DFT results

[r²SCAN+D3(BJ)] VSe2 in P63/mmc, sheet, 4 layers (remark: doubtful): WF = 5.36 eV [experiment: VSe2 (P-3m1): work function = 5 eV (film, 1 layer, 300 K, synchrotron photoemission)]
[HSEsol] Co2RuMo3Si3(11-20) surface in #156, 5.9 Å thick: WF = 4.46 eV
[LDA] Ni2CoMo3Si3(010) surface in #44, 4.0 Å thick: WF = 4.96 eV
[r²SCAN+SOC] Ga2Zn2Ca2Sr(11-20) surface in #166, 11.2 Å thick: WF = 3.37 eV
[PBEsol] PaCl4 in I41/amd, (001) surface, 9.4 Å film (remark: doubtful): WF = 4.50 eV
[r²SCAN+rVV10] NiCo3(11-20) surface in #166, 7.3 Å thick: WF = 4.48 eV
[optB88-vdW] VNbB(100) surface in #139, 8.2 Å thick: WF = 3.74 eV
[LDA] Al4Mo(100) surface in #87, 16.4 Å thick: WF = 4.70 eV